First-principles data

Within HSE12+SOC, neutral Te on the Se site in orthorhombic Zn5Se2Te3 (Imm2, #44) (supercell of 30 atoms) is found to have a calculated width of the largest electronic gap close to EF of 2.107 eV and a calculated HOMO-LUMO gap of 2.107 eV.

Te substituting for Br in Fr4ClBr3 (Pm-3m) (1 in 12) was studied in PBEsol, where its calculated width of the largest electronic gap close to EF equals 2.619 eV and its calculated HOMO-LUMO gap equals 0.000 eV.

Li2MgCoF6 (R3) was studied in DD-r2SCANH, where its calculated width of the largest electronic gap close to EF equals 9.904 eV, its calculated HOMO-LUMO gap equals 9.904 eV and its largest atomic spin magnetic moment equals 2.781 μ_B.

A S-on-Se substitution (next to 3 Cd and 1 Zn) in trigonal Cd2ZnSe3 (P31m, #157) (on 1 of 18 sublattice sites) was studied in PBEsol, where its calculated width of the largest electronic gap close to EF equals 0.689 eV and its calculated HOMO-LUMO gap equals 0.689 eV. In the lab, undoped Cd2ZnSe3 (alloy, P63mc) shows a band gap of 1.99 eV (295 K, photoluminescence).

Sr2ZnTeO6 (C2/m) was studied in HISS, where its calculated width of the largest electronic gap close to EF equals 4.847 eV and its calculated HOMO-LUMO gap equals 4.847 eV. Experiment gives Sr2ZnTeO6 (C2/m) a band gap of 4.14 eV (powder, 298 K, diffuse reflectance).

Within optB86b-vdW, a Ge-on-As substitution in monoclinic AsOF (Cc, #9) (on 1 of 12 sublattice sites) is found to have a calculated width of the largest electronic gap close to EF of 2.607 eV and a calculated HOMO-LUMO gap of 0.931 eV.

Sb substituting for Mg in Mg2C3 (C2/m) (1 in 24) was studied in mTASK, where its calculated width of the largest electronic gap close to EF equals 1.553 eV and its calculated HOMO-LUMO gap equals 0.000 eV.

Neutral Te on the Se site (site 6 of 7) in monoclinic W3MoSe7Te (Pm, #6) (supercell of 24 atoms) was studied in OFR2, where its calculated width of the largest electronic gap close to EF equals 0.937 eV and its calculated HOMO-LUMO gap equals 0.937 eV.

A neutral vanadium-site vacancy in monoclinic Mg2V2O7 (C2/c, #15) (supercell of 44 atoms) was studied in r2SCAN+D3(BJ)-ATM, where its calculated width of the largest electronic gap close to EF equals 1.374 eV and its calculated HOMO-LUMO gap equals 1.374 eV.

Within revPBE0, tetragonal Ga2Te5 (I4/m, #87) is found to have a calculated width of the largest electronic gap close to EF of 2.303 eV and a calculated HOMO-LUMO gap of 2.303 eV. Measurements on Ga2Te5 (I4/m) find a smallest direct gap of 1.36 eV (film, optical absorption corrected for scattering).

Neutral P on the As site in orthorhombic InAl3P3As (Pmm2, #25) (supercell of 64 atoms) was studied in Hartree-Fock, where its calculated width of the largest electronic gap close to EF equals 7.345 eV and its calculated HOMO-LUMO gap equals 7.345 eV.

A Br-on-Cl substitution (18-fold site) in hexagonal Ba7F12Cl2 (P-6, #174) (on 1 of 4 sublattice sites) was studied in GW (G0W0@r2SCAN), where its calculated width of the largest electronic gap close to EF equals 8.813 eV and its calculated HOMO-LUMO gap equals 8.813 eV.

Mg substituting for Ba in rock-salt BaO (Fm-3m) (1 in 16) was studied in HSE06, where its calculated width of the largest electronic gap close to EF equals 3.575 eV and its calculated HOMO-LUMO gap equals 3.575 eV. In experiments on undoped BaO (rocksalt, Fm-3m), the band gap is 4.0 eV.

Neutral Sb on the Al site (site 1 of 2) in orthorhombic In2GaAl3Sb6 (Pmm2, #25) (supercell of 48 atoms) was studied in HSE06, where its calculated width of the largest electronic gap close to EF equals 0.478 eV and its calculated HOMO-LUMO gap equals 0.478 eV.

Within rSCAN, an O-on-F substitution (10-fold site) in beta1-K2ThF6 (with 16.7% oxygen) is found to have a calculated width of the largest electronic gap close to EF of 3.943 eV and a calculated HOMO-LUMO gap of 2.000 eV.

Within HSE06+D3(BJ), rhombohedral ThOI2 (R3m, #160) is found to have a calculated width of the largest electronic gap close to EF of 2.399 eV and a calculated HOMO-LUMO gap of 2.399 eV.

A neutral Zr vacancy in a sheet of ZrI2 (36-atom cell) was studied in HSE06 (remark: doubtful: a hybrid seldom loses a moment, so this one has probably kept a false state from its start), where its calculated width of the largest electronic gap close to EF equals 0.710 eV, its calculated HOMO-LUMO gap equals 0.710 eV, its total spin moment per cell equals 0.000 μ_B and its largest atomic spin magnetic moment equals 0.000 μ_B.

A Sb-on-Te substitution (site 1 of 3) in tetragonal MgZn4Te5 (I-4m2, #119) (on 1 of 25 sublattice sites) was studied in HSE06, where its calculated width of the largest electronic gap close to EF equals 2.120 eV and its calculated HOMO-LUMO gap equals 0.000 eV.

A Hf-on-Cd substitution in zinc-blende CdS (on 1 of 16 sublattice sites) was studied in HSE06 (remark: doubtful: the moment doesn't fit the electron count, so bands are partly filled on this k-mesh), where its calculated width of the largest electronic gap close to EF equals 2.201 eV, its calculated HOMO-LUMO gap equals 0.000 eV, its total spin moment per cell equals 1.75 μ_B and its largest atomic spin magnetic moment equals 0.866 μ_B. In the lab, undoped CdS (zincblende, F-43m) shows a band gap of 2.4 eV (300 K, direct).

Within HSE06, Sn substituting for P (next to 1 B) in Ga2B3P5 (Imm2) (1 in 15) is found to have a calculated width of the largest electronic gap close to EF of 0.249 eV and a calculated HOMO-LUMO gap of 0.000 eV.

Within HSE06, monoclinic TiV3O8 (Pm, #6) (remark: doubtful) is found to have a calculated width of the largest electronic gap close to EF of 2.257 eV.

Within HISS, a neutral Y-site vacancy in monoclinic NaYCoWO6 (P21, #4) (supercell of 40 atoms) (remark: doubtful) is found to have a calculated width of the largest electronic gap close to EF of 2.395 eV.

Within r2SCAN+D3(BJ), a neutral Ga-site vacancy (site 3 of 3) in monoclinic InGa2P3 (P2, #3) (supercell of 24 atoms) is found to have a calculated width of the largest electronic gap close to EF of 1.484 eV and a calculated HOMO-LUMO gap of 0.000 eV.

Within DD-PBE0, monoclinic W3MoSSe7 (Pm, #6) is found to have a calculated width of the largest electronic gap close to EF of 1.347 eV and a calculated HOMO-LUMO gap of 1.347 eV.